Calculated properties

DFT-PBE predicts that InAl₂PAs₂ (Imm2, orthorhombic) has a mean atomic volume of 24.4 Å^3/atom. DFT-PBE predicts that PdCo (P3̄m1, trigonal) (under biaxial strain of -2% in the (0001) plane) (remark: not the ground state; doubtful: the average over energy may be far from the value at the Fermi level itself, and can even change the other way) has a N(E) within ~0.4 eV of E_F of 1.026 states/eV per atom. DFT-PBEsol gives hcp Zn (P6₃/mmc, hexagonal) a ρ of 7.776 g/cm³ and an average nearest-neighbor distance of 2.656 Å. As measured, it has a density of 7.14 g/cm³ (hexagonal close-packed). HSE06@PBE predicts that CuAu-I GaAlAs₂ (under biaxial strain of -1% in the (001) plane) has a computed energy band gap of 1.64 eV. DFT-PBEsol predicts that Y₂O₃ (Pccn, orthorhombic) has a ΔE (vs. P42/mcm phase) of -166.7 meV/atom. DFT-r2SCAN predicts that a sheet of TaSnTe4 has an E_vac − E_F of 5.04 eV. DFT-PBEsol predicts that BeS (Fm3̄m, cubic) has an average electronic part of the relative permittivity of 9.205, a polarization-averaged long-wavelength refractive index of 3.034 and an optical birefringence (extraordinary minus ordinary) of 0.000. DFT-PBEsol gives hexagonal CdTe (remark: without LO-TO splitting) a maximum zone-center phonon frequency (no LO-TO splitting) of 145 1/cm. When CdTe (F-43m) is measured, the highest zone-centre phonon is 141 cm⁻¹ (Raman scattering). PW91 gives orthorhombic InS (under biaxial strain of -2.25% in the (001) plane) a computed minimum direct energy gap of 1.254 eV. Experiment gives unstrained InS (Pnnm) a smallest direct gap of 2.44 eV (single crystal, 300 K, optical measurements). GW (G0W0@PBE) predicts that Al₆P₅As (P3m1, trigonal) has a computed energy band gap of 2.00 eV. DFT-r2SCAN predicts that ScInAl₂N₄ (P3m1, trigonal) has a Debye characteristic temperature from elastic data of 563.4 K. DFT-PBE predicts that ScInN₂ (P3m1, trigonal) has a computed energy band gap of 1.37 eV. BLYP gives Hf₃CN₂ (P2₁/m, monoclinic) (biaxially strained by +2% in the (001) plane, cell otherwise fixed) a N(E) within ~0.4 eV of E_F of 0.265 states/eV per atom. HSE06@PBE gives MgCdSn2O4 (Pm) a computed energy band gap of 1.34 eV. HSEsol predicts that KMgBi (P4/nmm, tetragonal) has a computed energy band gap of 1.00 eV. Experiment gives it a band gap of 0.02 eV (single crystal, 5.2 K, scanning tunnelling spectroscopy). DFT (LDA) gives delta3-MoN (biaxially strained by +2% in the (0001) plane, cell otherwise fixed) an average nearest-neighbor distance of 2.141 Å, a shortest Mo–neighbor distance in the first coordination shell of 2.127 Å and a longest Mo bond length in the first coordination shell of 2.222 Å. MACE-MPA-0 (machine-learned potential) predicts that HfZrO₄ (P2₁/c, monoclinic) has a ΔE (vs. Pc phase) of 31.74 meV/atom. DFT (LDA) predicts that a sheet of CdSnO₂ (remark: doubtful) has an ionization potential of 5.07 eV. DFT (LDA) gives Pb2TiSnO6 (P4/mmm) an orientationally averaged effective hole mass (harmonic average) of 0.476 m_e. DFT-PBE gives orthorhombic CrVO₄ a computed energy band gap of 0.60 eV. When it is measured, the band gap is 2.62 eV (orthorhombic CrVO4-type (phase III), powder, 300 K, optical absorption). SevenNet-l3i5+D3(BJ) (machine-learned potential) predicts that WMoSe₃Te (P3m1, trigonal) (-4.5% strain applied along the [11̄00] axis) has a mean atomic volume of 20.7 Å^3/atom. DFT-r2SCAN predicts that Pb₃ZrTi₂O₉ (Cmmm, orthorhombic) (at a pressure of 7.5 GPa) has an average electron effective mass of 0.72 m_e. EAM (force field) gives PtPdNi₂ (C2/m, monoclinic) (+2% strain applied along the [100] axis) a mean atomic volume of 12.9 Å^3/atom. DFT-PBE gives CoPt₂Ni (Cmmm, orthorhombic) a mean atomic volume of 13.5 Å^3/atom. DFT (LDA) gives Al₃PAs₂ (Imm2, orthorhombic) (at the lattice parameters of Ga₃PAs₂) a B_0 of 82 GPa. DFT-PBE gives Pb₃Ru₂S₇ (C2/m, monoclinic) (at a pressure of 1 GPa) a N(E) within ~0.4 eV of E_F of 0.493 states/eV per atom. DFT-PBEsol predicts that CoNi3 (Cmmm) has an a-axis lattice constant of 4.893 Å, a b lattice parameter of 6.959 Å, a unit-cell edge length c of 2.439 Å, a ρ of 9.398 g/cm³, an average nearest-neighbor distance of 2.439 Å and a shortest Co–neighbor distance in the first coordination shell of 2.439 Å. SevenNet-0 (machine-learned potential) gives HfGeSi₂O₈ (C2/m, monoclinic) a lowest optical-branch frequency at the BZ center (negative for an imaginary mode) of 104.1 1/cm. DFT-PBE gives PtPdSi2 (Pmn21) a N(E) within ~0.2 eV of E_F of 0.273 states/eV per atom. PBE+D3(BJ) predicts that SiO2 (P6222) (-2% biaxial strain in the (0001) plane) has a strain energy of 4.130 meV/atom and an avg. in-plane stress (+ = tension) of -2.427 GPa. DFT-PBEsol predicts that a sheet of GeSb₂S₂Te₂ has an average nearest-neighbor distance of 2.792 Å, a thickness excluding van der Waals radii of 10.30 Å, an a-axis lattice constant of 4.014 Å and a mean Sb-site bond distance (CN = 6) of 2.847 Å. HSE06@PBE predicts that a sheet of Ge₂Bi₃SbTe₈ (biaxial in-plane strain ε = -3%) has an electron affinity of 3.58 eV.